[r2SCAN+SOC] Zr3SiN (Cmcm), (100) surface, 3.4 Å film: near-Fermi-level density of states (DOS, window half-width ≈ 0.2 eV) = 0.830 states/eV per atom
[DFT-HSE06] CsPdBr3 (C2/c): calculated bandgap = 2.35 eV
[DFT-HSE06] ScAg8 (I4/mmm), (110) surface, 18.3 Å film: calculated bandgap = 0.00 eV
[mBEEF] Hf4TiS4Se6 (P3m1): calculated maximum bandgap in the neighbourhood of the Fermi energy = 0.277 eV, calculated HOMO-LUMO gap = 0.277 eV
[rev-vdW-DF2] TaSiC2 (R3m) (remark: doubtful: the average over energy may be far from the value at the Fermi level itself, and can even change the other way): near-Fermi-level density of states (DOS, window half-width ≈ 0.4 eV) = 0.334 states/eV per atom
[HSE06+D3] InSbSe (Pm): length of lattice vector a = 6.846 Å, length of lattice vector b = 4.067 Å, unit cell dimension c = 7.692 Å, theoretical density = 5.136 g/cc, mean distance to the closest neighbouring atom = 2.697 Å, β (conventional cell) = 107.7 deg
[DFT (LDA)] Ca2CoIn8 (P4/mmm), neutral In vacancy (site 1 of 3), 33-atom cell: near-Fermi-level density of states (DOS, window half-width ≈ 0.4 eV) = 0.546 states/eV per atom
[vdW-DF3-opt2] Y2CuAgSe4 (Pm): heat of formation = -1.22 eV per atom
[DFT-HSE06] YSc2S3 (11-20) surface (P-3m1), 7.4 Å film (remark: doubtful: it includes the strain energy of another functional's geometry): E_surf = 1.03 J m-2
[DFT (LDA)] BiSbSi3S9 (P6_3) (remark: doubtful: it includes the strain energy of another functional's geometry): Bi2Si3S9–Sb2Si3S9 mixing energy (P63/m endmembers as reference) = 1.319 meV atom⁻¹
[DFT-HSE06] ZnAl2Se4 (I-42m), (101) surface, 9.7 Å film: ionisation energy = 6.67 eV
[DFT-PBEsol] anticotunnite lithia, Rb substitutional on Li (3-fold site), site fraction 1/32 (remark: doubtful: the cell isn't fully relaxed): substitution energy = 3.73 eV
[DFT-r2SCAN] Ta5Rh (Cmmm): length of lattice vector a = 3.274 Å, length of lattice vector b = 13.63 Å, unit cell dimension c = 4.615 Å, theoretical density = 16.25 g/cc, mean distance to the closest neighbouring atom = 2.780 Å, min. internuclear distance = 2.760 Å
[TM] Cd2CuP2O8 (P-1): maximum local spin moment = 0.655 μB
[HISS] LaCo4B4 (P42/n), (001) surface, 5.6 Å film: calculated bandgap = 0.00 eV
[MACE-MPA-0 (machine-learned potential)] SrZn3Ga2 (P6/mmm), neutral Zn vacancy, 36-atom cell, from the pure elements: formation energy E_f = 0.39 eV
[DFT-HSE06] Pd2B (Pnnm), Mg-on-Pd substitution (Mg_Pd), 1 in 16 (remark: doubtful: it includes the strain energy of another functional's geometry): substitution energy = 0.49 eV
[DFT-r2SCAN] RuCo5Al6 (Cmmm): length of lattice vector a = 4.034 Å, length of lattice vector b = 12.11 Å, unit cell dimension c = 5.713 Å, theoretical density = 6.635 g/cc, mean distance to the closest neighbouring atom = 2.447 Å, min. internuclear distance = 2.438 Å
[DFT-PBEsol] ZrRuAl (P-62m), (10-10) surface, 21.0 Å film: calculated bandgap = 0.00 eV
[TASK] TiRuO3 (P21/m), Pt substituting for Ti, 1 in 8: total magnetic moment per cell = 2 μB, maximum local spin moment = 1.006 μB
[DFT-HSE06] YAg6Al4 (P-6m2), Au-on-Ag substitution (Au_Ag) (11-fold site), 1 in 18: near-Fermi-level density of states (DOS, window half-width ≈ 0.4 eV) = 0.292 states/eV per atom
[WC] Al3B4N7 (R3m) (remark: doubtful: it includes the strain energy of another functional's geometry): heat of formation = -1.04 eV per atom
[DFT-HSE06] Ti4N3 (R-3m), (11-20) surface, 7.4 Å film: workfunction = 2.90 eV
[DFT-PBEsol] Ce2Br5 (P2_1/m): length of lattice vector a = 7.779 Å, length of lattice vector b = 4.104 Å, unit cell dimension c = 13.43 Å, theoretical density = 5.265 g/cc, mean distance to the closest neighbouring atom = 2.973 Å, β (conventional cell) = 90.74 deg
[DFT-HSE06] La2Rh2In3 (C2/m), Ga substituting for In (next to 2 In, 6 La and 4 Rh), 16.7% Ga: near-Fermi-level density of states (DOS, window half-width ≈ 0.4 eV) = 0.511 states/eV per atom
[r2SCAN+SOC] ScAuSnS2Se (010) surface (Cmcm), 7.0 Å film: ionisation energy = 5.48 eV
[PBEsol+D3(BJ)] lanthanum dibromide (R3m): near-Fermi-level density of states (DOS, window half-width ≈ 0.2 eV) = 1.450 states/eV per atom, mean carrier speed at the Fermi energy = 1.152 10⁵ m/s
[DFT-r2SCAN] Ta4CoSi (I422), neutral Ta vacancy (V_Ta), 24-atom cell: near-Fermi-level density of states (DOS, window half-width ≈ 0.4 eV) = 0.813 states/eV per atom
[DFT-HSE06] InAlP2 (Pm), Mg-on-In substitution (Mg_In) (site 3 of 3), 1 in 6: calculated maximum bandgap in the neighbourhood of the Fermi energy = 2.004 eV, calculated HOMO-LUMO gap = 0.000 eV; vs measured: In0.5Al0.5P (zincblende random alloy, F-43m): smallest direct gap = 2.6 eV (film, low-temperature optical absorption)
[DFT-r2SCAN] monoclinic magnesium tungstate, Rh-on-Mg substitution (Rh_Mg), 1 in 4: total magnetic moment per cell = 1 μB, maximum local spin moment = 0.587 μB
[DFT-HSE06] AgAl (P2_1/m), neutral O interstitial defect (O_i), 32-atom cell: near-Fermi-level density of states (DOS, window half-width ≈ 0.4 eV) = 0.192 states/eV per atom
[DFT-r2SCAN] Ni4Al, (001) surface slab, about 7 Å thick, with Mo for the outermost Al: workfunction = 4.85 eV